Formula	Space group	Case	observed	Theory	Remark	Highest optical phonon frequency at Γ [cm-1]
Be$_{3}$SnS$_{2}$Te$_{2}$	P3m1	at 6 GPa	-	DFT (r2SCAN)	without LO-TO splitting	684
Fe$_{2}$BiNbO$_{6}$	R3	-	-	r2SCAN+rVV10	without LO-TO splitting	670
KYS$_{2}$	R-3m	(11-20) in-plane biaxial strain of +1%	-	WC	without LO-TO splitting	270
Hg$_{3}$Se$_{2}$Te	P3m1	-	-	DFT (r2SCAN)	without LO-TO splitting	169
GeAs2Te4	R-3m	-	-	DFT (LDA)	without LO-TO splitting	199
Sr$_{2}$CdP$_{2}$	Cmc2$_{1}$	-	-	DFT-PBEsol	without LO-TO splitting	265
SnLa$_{2}$TiO$_{6}$	P2$_{1}$/c	-	-	SevenNet-l3i5 (machine-learned potential)	without LO-TO splitting	580
In$_{5}$GaP$_{5}$As	P3m1	(11-20) in-plane biaxial strain of +1%	-	GFN1-xTB (tight binding)	without LO-TO splitting	354
NiInSn	Ima2	-	-	hybrid DFT (HSE06)	without LO-TO splitting	193
RbIrS$_{2}$	R-3m	lattice parameters set to KIrS$_{2}$ values	-	DFT (r2SCAN)	without LO-TO splitting	361
Au$_{4}$AgIn	C2/m	[001] axis strained by +1.6%, remaining dimensions unchanged	-	DFT-PBEsol	without LO-TO splitting	150
In$_{2}$SMoO$_{8}$	Cmmm	-	-	MACE-MPA-0 (machine-learned potential)	without LO-TO splitting	729
TaAs	I4$_{1}$md	[001] axis strained by +1.5%, remaining dimensions unchanged	TaAs (I41md): highest zone-centre phonon = 261 cm⁻¹ (at room temperature, by polarised Raman scattering, on a single crystal)	DFT (r2SCAN)	without LO-TO splitting	252
Rb$_{2}$LiBi	Cmcm	(001) in-plane biaxial strain of -2%	-	vdW-DF-C09	without LO-TO splitting	428
NiPdAg$_{2}$O$_{4}$	P2/m	-	-	DFT (r2SCAN)	without LO-TO splitting	639
SnC$_{5}$Si$_{2}$	I-4	-	-	PET-OMAD-S (machine-learned potential)	without LO-TO splitting	886
BeZnCdTe$_{3}$	Cc	-	-	DFT (r2SCAN)	without LO-TO splitting	434
InGa$_{2}$P$_{2}$As	I-4m2	at 0.5 GPa	-	GFN1-xTB (tight binding)	without LO-TO splitting	341
ZrMnCoGe	F-43m	(001) in-plane biaxial strain of +1.5%	-	DFT-PBEsol	without LO-TO splitting	248
ordered Ba$_{0.5}$Ca$_{0.5}$Te	P4/mmm	-	-	DFT-PBEsol	without LO-TO splitting	136
scheelite-type SrMoO$_{4}$	I4$_{1}$/a	(100) biaxial strain, ε$_{∥}$ = +4.5%, ε$_{⊥}$ = 0	unstrained SrMoO4 (I41/a): highest zone-centre phonon = 887 cm⁻¹ (powder, Raman)	DFT-PBEsol	without LO-TO splitting	871
Zn2BN2Cl	C2/c	-	-	DFT-PBEsol	without LO-TO splitting	1684
Ca2InGaN2	P4mm	at 3 GPa	-	hybrid DFT (HSE06)	without LO-TO splitting	736
TiTaCo$_{2}$Si$_{2}$	Amm2	(010) in-plane biaxial strain of -3.6%	-	DFT (r2SCAN)	without LO-TO splitting	437